[PET-MAD-S 1.6+D3(BJ) (machine-learned potential)] gamma-Si3N4 [Fd-3m, No. 227]: mean atomic volume = 8.2 Å³ per atom; vs experiment: Si3N4 (P63/m): volume 10.39 Å³/atom (150 K, diffraction)
[PBEsol] K2S2O4ClF [Pm, No. 6], -1% [100] uniaxial strain (remark: doubtful): conduction-band effective mass = 0.46 m_0